HSE06 predicts that layered LiCoO2 in R-3m, no. 166 has a theoretical minimum direct band gap of 4.32 eV.
HSE06, with r2SCAN's spin-orbit correction predicts that TeSe2 in C2, no. 5 has a theoretical bandgap of the PV cell absorber of 1.08 eV.
the RPA on formation and cohesion (on r2SCAN's orbitals) predicts that TcOs3 in P63/mmc, no. 194 has an atomisation energy per atom within the random phase approximation (RPA) of 8.32 eV/atom and a formation energy E_f at the RPA level of -0.081 eV/atom.
PBEsol+DMFT at 600 K gives BaLa2Fe2O7 in I4/mmm, no. 139 (double counting: following, bands: pbesol, kelvin: 600) a magnetic-ion contribution to the states at the poorer edge of the DMFT gap (0 if there is no gap or a wide band sets it) of 46 %.
PBEsol+DMFT at 600 K with a fixed double counting, paramagnetic predicts that Hf2NbIn in Fm-3m, no. 225 (double counting: fixed, bands: pbesol, kelvin: 600) has an energy gap from paramagnetic DMFT of 0.0 eV, a DMFT mass enhancement of 1.06, a Sommerfeld coefficient γ per formula unit from DMFT of 8.5 mJ/(mol K²), a max. long-lived local moment m_z (DMFT, PM phase) of 0.19 μ_B and a largest DMFT instantaneous local moment m_inst along the spin quantisation axis of 1.65 μ_B.
HSE06 gives ZnAlON in Pmn21, no. 31 a theoretical E_gap of 3.65 eV.
HSE06 gives scheelite SrWO4 in I41/a, no. 88 a theoretical minimum direct band gap of 6.07 eV.
r2SCAN+DMFT at 600 K with a fixed double counting, paramagnetic predicts that BiPd2Te3 in P-3m1, no. 164 has an energy gap from paramagnetic DMFT of 0.0 eV, a DMFT mass enhancement of 1.02, a Sommerfeld coefficient γ per formula unit from DMFT of 6.4 mJ/(mol K²), an instantaneous local moment (DFT+DMFT) of 0.801 μ_B and a long-lived local magnetic moment (DMFT) of 0.05 μ_B.
r2SCAN predicts that MgCdZn2Te4 in I-4, no. 82 has a ΔH_f of -0.68 eV/atom.
r2SCAN+rVV10 predicts that Mg2BiN (10-17) in R-3m, no. 166 has a surface energy γ of 0.81 J/m^2.
r2SCAN+U predicts that Y2VO5 in C2/c, no. 15 has a bulk modulus B_0 of 96 GPa.
r2SCAN+DMFT at 600 K with a fixed double counting, paramagnetic predicts that Fe14ZnGe in Cmmm has an energy gap from paramagnetic DMFT of 0.0 eV, a largest DMFT instantaneous local moment m_inst along the spin quantisation axis of 2.49 μ_B and a max. long-lived local moment m_z (DMFT, PM phase) of 2.12 μ_B.
r2SCAN gives Ti2InC MAX phase a theoretical E_gap of 0.00 eV. Experimentally, it has a band gap of 0 eV (a metal, no gap).
PBEsol predicts that NiAs-type TiS has a ΔH_f of -1.59 eV/atom. Experiment gives it a formation enthalpy of -65 kcal/mol, or -1.41 eV/atom (298 K).
r2SCAN predicts that MgCu4In in F-43m, no. 216 has a ΔH_f of -0.12 eV/atom.
r2SCAN predicts that YNi2 in Fd-3m, no. 227 has a bulk modulus B_0 of 129 GPa.
HSE06+D3 gives Ag2ZnGeTe4 in I-4, no. 82 a ΔH_f of -0.18 eV/atom.
r2SCAN predicts that CrB4 in Im-3m, no. 229 has a density of 3.37 g/cc, a decomposition energy (negative if stable) of 983 meV/atom, a cohesion energy of 4.94 eV/atom and a density of states at the Fermi level of 0.08 per eV per atom. Measurements on CrB4 (orthorhombic, Pnnm) find a density of 4.25 g/cm³.
AFQMC on cohesion (against r2SCAN+rVV10) predicts that CaCd2Sb2 in P-3m1, no. 164 has an AFQMC correction to E_coh of -0.24 eV/atom.
r2SCAN predicts that TiTaN in P4/nmm, no. 129 has a density of 10.62 g/cc, a decomposition energy (negative if stable) of 58 meV/atom, a cohesion energy of 7.06 eV/atom and a density of states at the Fermi level of 0.40 per eV per atom.
HSE06 gives CsCoAlF6 in Imma, no. 74 a theoretical E_gap of 5.18 eV.
the RPA on the bulk modulus (on r2SCAN's orbitals) predicts that La4AsTe7 in P-4m2, no. 115 has a RPA bulk modulus of 63.8 GPa.
r2SCAN gives Sr3OTe2 in Pnma, no. 62 a magnetic moment per atom of 0.00 μB per atom.
r2SCAN gives Li9Ni4Sn11 in Cmmm a density of 6.03 g/cc, a decomposition energy (negative if stable) of 59 meV/atom, a cohesion energy of 3.09 eV/atom and a density of states at the Fermi level of 0.29 per eV per atom.
r2SCAN gives Pr5Sn3 in P63/mcm (remark: 4f moments left out; the magnetic order is undecided) a largest atomic magnetic moment of 0.08 μ_B, a μ_0M of 0.03 T, a magnitude of the spin polarization at the Fermi level of 9 % and a lowest energy among non-FM spin configurations, referenced to FM of 0.0 meV per magnetic atom.
r2SCAN gives SrAl4O7 (100) in C2/c, no. 15 an ionization energy of 5.47 eV.
r2SCAN+U predicts that Na2MgMnO4 in P2/m, no. 10 has a density of 3.89 g/cc and a decomposition energy (negative if stable) of 0 meV/atom.
a photovoltaic cell's simulation (drift-diffusion, with HSE06's gap and AMSET on r2SCAN's bands) gives Sc2TeSe2 in Immm, no. 71 a photovoltaic efficiency η under lamplight of 4.44 %, a FF (lamp illumination) of 59 %, a short-circuit photocurrent normalised to incident optical power from the lamp of 254 mA/W and an open-circuit voltage (V_OC) under the lamp of 0.30 V.
r2SCAN gives BaAlGe5O2N7 (010) in P1, no. 1 (remark: may be polar) a surface energy γ of 1.70 J/m^2.
r2SCAN gives BaW2O6 (001) in C2/m, no. 12 a surface energy γ of 0.83 J/m^2.
r2SCAN predicts that defect chalcopyrite HgGa2S4 has a bulk modulus B_0 of 44 GPa. When it is measured, the bulk modulus is 48.1 GPa (defect chalcopyrite, powder, high-pressure experiment).
r2SCAN gives Li2MgZnN2 in I-42d, no. 122 a bulk modulus B_0 of 117 GPa.